compound & symmetry & case & functional & calculated VBM–CBM gap [eV] & expt. \\
\hline
Mg4Pd2GaAl & P-6m2 & (11-20) surface, 4.4 Å film & HSE & 0.00 & - \\
Ni$_{4}$ZrTiHfSi$_{4}$ & Imm2 & - & r2SCAN+rVV10 & 0.00 & - \\
InPbClI2 & Cmcm & - & GW (G0W0@r2SCAN) & 3.05 & - \\
Pd8AuIn2 & C2/m & (001) surface, 12.1 Å film & SG4 & 0.00 & - \\
ordered ZnS$_{0.4}$Te$_{0.6}$(100) surface & I$\bar{4}$m2 & 8.2 Å thick film & HSE12s & 2.45 & - \\
ordered Cd$_{0.8}$Zn$_{0.2}$Te(010) surface & Cm & 6.8 Å thick film & HSE & 2.31 & bulk Cd0.8Zn0.2Te (alloy, F-43m): band gap 1.57 eV (300 K, optical transmission cut-on) \\
CsKMgCdSb2 & Pmm2 & - & r²SCAN & 0.65 & - \\
NiRu$_{4}$Hf$_{5}$(110) surface & P4/mmm & 6.8 Å thick film & HSE & 0.00 & - \\